DSH gives RbClF (space group I4/mmm) a calculated smallest valence-to-conduction band gap at the same k-point of 7.660 eV.

r²SCAN+rVV10 predicts that TaPd$_{2}$ (space group Immm) (-1.5% biaxial strain in the (100) plane) has a V/N of 15.2 Å3/atom. When unstrained TaPd2 (Immm) is measured, the volume is 15.36 Å³/atom (diffraction).

vdW-DF-C09 gives Al$_{5}$P$_{2}$As$_{3}$ (space group Imm2) (remark: doubtful) a conduction-band effective mass of 0.33 mₑ.

MS-B86bl gives orthorhombic nickel monosilicide (space group Pnma) (remark: doubtful: it includes the strain energy of another functional's geometry) an E$_{f}$ of -0.48 eV per atom. As measured, it has a formation enthalpy of -86.3 kJ/mol.

PBEsol predicts that SrMgAg (space group I4/mmm) has a V/N of 27.6 Å3/atom.

MACE-MPA-0 (machine-learned potential) predicts that VB2 (space group R-3m) (remark: without LO-TO splitting) has a maximum zone-center phonon frequency (no LO-TO splitting) of 927 1/cm.

r2SCAN gives Y$_{3}$LuCo$_{4}$ (space group Cm) a V/N of 19.7 Å3/atom.

r2SCAN predicts that Ag$_{2}$SiS$_{3}$ (space group Cmc2$_{1}$) has an E$_{f}$ of -0.48 eV per atom.

r²SCAN+D3(BJ)+SOC gives Cu$_{2}$NbAs$_{2}$ (space group P-3m1) a N(E) within ~0.2 eV of E$_{F}$ of 0.608 states/eV per atom.

HSE06 gives MoRu2 (space group P63/mmc) (remark: doubtful: it includes the strain energy of another functional's geometry) an E$_{f}$ of 0.08 eV per atom.

PBEsol gives BiSeO (space group I4/mmm) (+2% uniaxial strain along [001]) a lowest zone-center optical phonon frequency (negative if imaginary) of 53.73 1/cm, an isotropic average of the lattice thermal conductivity tensor at 300 K of 2.884 W/m·K, a κ$_{ph}$(300 K) perpendicular to the c axis of 3.479 W/m·K, a lattice thermal conductivity in the c direction at 300 K of 1.694 W/m·K and a lattice thermal conductivity (κ$_{xx}$ + κ$_{yy}$ + κ$_{zz}$)/3 at 300 K with one isotope per element of 2.903 W/m·K.

SG4 predicts that SrAg$_{2}$PbCl$_{6}$ (space group R-3) (-1.5% uniaxial strain along [1-100]) has a calculated smallest valence-to-conduction band gap at the same k-point of 3.319 eV.

r2SCAN gives SrPdO3 (space group P6322) a lowest zone-center optical phonon frequency (negative if imaginary) of 38.69 1/cm, a mean clamped-ion dielectric constant of 4.813, a long-wavelength index of refraction (isotropic average) of 2.194 and a birefringence (n$_{e}$ − n$_{o}$) of 0.709.

HSE06 predicts that LaFe2Ge2 (space group I4/mmm) has a calculated energy band gap of 0.00 eV. Measurements on LaFe2Ge2 (I4/mmm) find a band gap of 0 eV (a metal, no gap).

LDA predicts that Nb$_{4}$Ti$_{3}$Mo$_{2}$ (space group P-3m1) has a N(E) within ~0.2 eV of E$_{F}$ of 1.483 states/eV per atom.

HSE06 predicts that SrMg$_{2}$Sn$_{2}$ (space group I4/mmm) has a N(E) within ~0.2 eV of E$_{F}$ of 0.243 states/eV per atom.